Computed values

Formula & Space group & System & observed & Theory & Remark & Theoretical band-gap energy [eV] \\
\hline
Lu2O & P-3m1 & - & - & LDA & - & 0.00 \\
C$_{16}$H$_{6}$S$_{6}$ & C2/c & P = 2 GPa & - & HSE06+D3(BJ) & - & 1.90 \\
hafnium oxide (HfO$_{2}$) & Fm-3m & in the AmO$_{2}$ lattice & HfO2 (phase not stated): band gap = 5.6 eV (approximate, gate dielectric) & PBEsol+U & - & 3.18 \\
C$_{9}$H$_{3}$BCl$_{4}$F$_{2}$N$_{2}$ & P-1 & - & - & r²SCAN+D3(BJ) & - & 1.52 \\
Cs2NiTeO6 & P-3m1 & at 4 GPa & - & SG4 & - & 1.39 \\
CsLiCdSe$_{2}$ & P2/c & - & - & M05-2X & - & 5.26 \\
USbAsO$_{6}$ & - & ultrathin sheet, biaxially strained in plane by +1% & - & HSE06 & - & 3.75 \\
Ba$_{2}$IrO$_{4}$ & P2/m & - & Ba2IrO4 (I4/mmm): band gap = 0.11 eV (film, 295 K, optical absorption edge) & PBEsol+SOC & - & 0.00 \\
Ga$_{2}$AlPS$_{3}$ & Cm & - & - & PBEsol & - & 1.15 \\
Mg$_{2}$HgZnS$_{4}$ & R3m & - & - & r2SCAN & - & 1.49 \\
YScTi$_{2}$V$_{2}$Ir$_{4}$ & C222 & (001) plane strained biaxially by -4.5%, remaining dimensions unchanged & - & r²SCAN+SOC & - & 0.00 \\
Cu$_{2}$HgSnSTe$_{3}$ & Cm & - & - & BEEF-vdW & - & 0.00 \\
CsHgNO$_{3}$Cl$_{2}$ & P6$_{3}$/mmc & - & band gap = 3.1 eV & r2SCAN & - & 3.45 \\
C6F4I2 & P21/c & at 2 GPa & - & HSE12 & - & 4.41 \\
Ti2S3Te & P3m1 & at 2 GPa & - & HSE06+D3(BJ) & - & 0.00 \\
HfTi$_{5}$Sn$_{4}$ & P4/m & - & - & r²SCAN-L & - & 0.00 \\
cubic barium titanate & Pm-3m & -2.4% isotropic strain within the (001) plane & unstrained BaTiO3 (Pm-3m): band gap = 3.41 eV (thermal gap from high-temperature equilibrium conductivity (above 600 C), conductivity minimum vs PO2) & GW (G₀W₀@PBE) & - & 3.09 \\
C$_{8}$H$_{10}$N$_{2}$O$_{6}$ & P1 & +2.4% strain along the [100] axis, no transverse cell relaxation & - & HSE06+D3(BJ) & - & 4.44 \\
GaAlNAs & P3m1 & - & - & r2SCAN & - & 0.00 \\
CsNa$_{2}$NbO$_{4}$ & I-42m & - & - & DD-RSH-CAM & - & 7.46 \\
WO3 & R-3c & - & WO3 (phase not stated): band gap = 2.7 eV (indirect, approximate) & HSE06 & - & 2.13 \\
VRuCoGa & F-43m & - & - & HSE06 & - & 0.00 \\
Nb4CrCuB4 & P4/m & - & - & LDA & - & 0.00 \\
BaMnOsO$_{6}$ & P312 & - & - & HSE06 & doubtful: the run may have ended in a false, metastable or unconverged electronic or spin state & 0.00 \\
C$_{3}$H$_{9}$ClSi & P2$_{1}$/m & applied [001]–[010] shear of +1.8% & - & HSE06+D3 & - & 7.24 \\
CdZn$_{4}$Se$_{4}$Te & R3m & - & - & HSE06 & - & 0.69 \\
Cu4Ni2SiGeO10 & Cm & - & - & HSE06 & - & 2.94 \\
NaGaGeSe$_{4}$ & I-4 & - & - & GAM & - & 1.88 \\
InAl$_{3}$AsSb$_{3}$ & Amm2 & - & - & HSE06 & - & 1.02 \\
copper germanate (CuGeO$_{3}$) & P2$_{1}$/c & (001) plane strained biaxially by +3%, remaining dimensions unchanged & unstrained CuGeO3 (Pmma): optical gap = 3.5 eV (roughly, at an unstated temperature, from the absorption edge) & r2SCAN & - & 0.00 \\
Cd$_{2}$AuGaSe$_{4}$ & I-42m & in the Mg$_{2}$AuGaSe$_{4}$ lattice & - & HSE06 & - & 0.93 \\
Mg4SSe2Te & C222 & - & - & HSE12s & - & 3.22 \\